Calculated properties

rhombohedral potassium niobate | r²SCAN+D3(BJ)-ATM | static dielectric constant 37; vs lab value: KNbO3 (Amm2): static permittivity = 1000 (single crystal, component paired with r42)
Sn3PbSi [R3m] | SevenNet-l3i5 (machine-learned potential) (remark: without LO-TO splitting) | maximum zone-center phonon frequency (no LO-TO splitting) 289 1/cm
CrPd<sub>2</sub>Ni<sub>3</sub>P<sub>3</sub> [Amm2, orthorhombic] | SevenNet-l3i5 (machine-learned potential) | heat of formation -0.5 eV/atom
indium (In) [I4/mmm, tetragonal] | AM05 (remark: doubtful: the k-mesh, or the interpolation on it, may be too coarse) | near-Fermi-level density of states (DOS, window half-width ≈ 0.2 eV) 0.434 states/eV per atom
ordered TiAsTe<sub>0.75</sub>Se<sub>0.25</sub> [C2, monoclinic] | PET-MAD-S 1.6 (machine-learned potential) | B<sub>0</sub> 76 GPa
ScBi2O4Br [P4/mmm] | WC | computed bandgap energy 1.5 eV
KGaGeS<sub>4</sub> [I-4, tetragonal] | hybrid DFT (HSE06) | lowest ω<sub>opt</sub>(Γ) (< 0 if imaginary) 75.68 1/cm
B1 calcium telluride, under biaxial strain of +1.5% in the (110) plane | DFT (r2SCAN) | volume 33 A^3/atom; vs lab value: unstrained CaTe (Fm-3m): volume = 31.93 Å³/atom (diffraction)
Ti<sub>2</sub>Rh<sub>6</sub>B [Fm-3m, cubic] | DFT (r2SCAN) | near-Fermi-level density of states (DOS, window half-width ≈ 0.2 eV) 0.562 states/eV per atom
AgCuIn<sub>2</sub>S<sub>2</sub>Te<sub>2</sub> [C2, monoclinic] | DFT (r2SCAN) | ρ 5.501 g/cm3 | mean NN distance 2.479 Å | cell parameter a 8.401 Å | unit-cell parameter b 12.01 Å | lattice parameter c 5.999 Å | lattice angle β of the conventional cell 134.1 deg
CuCdScS3 [Cm], on the lattice of CuCdGaS3 | HISS | computed E<sub>g</sub> (direct) 2.990 eV
wurtzite boron nitride, uniaxial strain ε = +1.2% along [1-100] | hybrid DFT (HSE06) | computed bandgap energy 6.6 eV; vs lab value: unstrained BN (phase not stated): band gap = 6.4 eV (300 K, indirect)